{"compound": "Na4H2O2BrCl", "space_group": "Pm", "system": "-3% uniaxial strain along [010], other dimensions held", "method": "CAM-B3LYP", "remark": "without LO-TO splitting", "maximum zone-center phonon frequency (no LO-TO splitting) [cm^-1]": 3823}
{"compound": "La2Cu", "space_group": "R-3m", "method": "GGA-PBEsol", "remark": "without LO-TO splitting", "maximum zone-center phonon frequency (no LO-TO splitting) [cm^-1]": 137}
{"compound": "palladium diselenide", "space_group": "P2_1/c", "system": "+1% biaxial strain in the (001) plane", "method": "optB88-vdW", "remark": "without LO-TO splitting", "maximum zone-center phonon frequency (no LO-TO splitting) [cm^-1]": 231, "experiment": "unstrained PdSe2 (orthorhombic puckered pentagonal layered, Pbca): highest zone-centre phonon 271.5 cm⁻¹ (300 K, Raman)"}
{"compound": "rubidium gold hydride Rb2AuH5", "space_group": "I4mm", "system": "+2.4% biaxial strain in the (001) plane", "method": "WC", "remark": "without LO-TO splitting", "maximum zone-center phonon frequency (no LO-TO splitting) [cm^-1]": 2040}
{"compound": "GaAlN2", "space_group": "Pmmn", "method": "r2SCAN meta-GGA", "remark": "without LO-TO splitting", "maximum zone-center phonon frequency (no LO-TO splitting) [cm^-1]": 707}
{"compound": "chalcopyrite cadmium tin diarsenide", "system": "+0.8% biaxial strain in the (110) plane", "method": "MACE-MPA-0+D3(BJ) (machine-learned potential)", "remark": "without LO-TO splitting", "maximum zone-center phonon frequency (no LO-TO splitting) [cm^-1]": 217}
{"compound": "MgSiPSb", "space_group": "I2_12_12_1", "system": "on the lattice of MgSiPAs", "method": "MACE-MPA-0+D3(BJ) (machine-learned potential)", "remark": "without LO-TO splitting", "maximum zone-center phonon frequency (no LO-TO splitting) [cm^-1]": 525}
{"compound": "silver cadmium vanadium telluride Ag2CdVTe4", "space_group": "I-42m", "system": "-1.5% uniaxial strain along [001]", "method": "SevenNet-0 (machine-learned potential)", "remark": "without LO-TO splitting", "maximum zone-center phonon frequency (no LO-TO splitting) [cm^-1]": 201}
{"compound": "Sb2Se2Te", "space_group": "R-3m", "system": "+1.5% shear strain between [11-20] and [0001]", "method": "HSE06+D3", "remark": "without LO-TO splitting", "maximum zone-center phonon frequency (no LO-TO splitting) [cm^-1]": 206}
{"compound": "BaAuCd3", "space_group": "I4mm", "method": "HSE06 hybrid DFT", "remark": "without LO-TO splitting", "maximum zone-center phonon frequency (no LO-TO splitting) [cm^-1]": 119}
{"compound": "B2 MnPd", "system": "+2.4% biaxial strain in the (001) plane, other dimensions held", "method": "r2SCAN meta-GGA", "remark": "not the ground state; without LO-TO splitting", "maximum zone-center phonon frequency (no LO-TO splitting) [cm^-1]": 185}
{"compound": "AgAlSiS4", "space_group": "I-4", "system": "+1% biaxial strain in the (001) plane, other dimensions held", "method": "N12", "remark": "without LO-TO splitting", "maximum zone-center phonon frequency (no LO-TO splitting) [cm^-1]": 527}
{"compound": "ordered BaAs0.5P3.5", "space_group": "P1", "method": "GGA-PBEsol", "remark": "without LO-TO splitting", "maximum zone-center phonon frequency (no LO-TO splitting) [cm^-1]": 455}
{"compound": "AlBiO3", "space_group": "C2/m", "method": "GGA-PBEsol", "remark": "without LO-TO splitting", "maximum zone-center phonon frequency (no LO-TO splitting) [cm^-1]": 638}
{"compound": "BaGeS2", "space_group": "Pm", "method": "PET-MAD-S 1.6 (machine-learned potential)", "remark": "without LO-TO splitting", "maximum zone-center phonon frequency (no LO-TO splitting) [cm^-1]": 344}
{"compound": "wurtzite-kesterite CZSiS", "system": "-1% uniaxial strain along [100]", "method": "GGA-PBEsol", "remark": "without LO-TO splitting", "maximum zone-center phonon frequency (no LO-TO splitting) [cm^-1]": 509}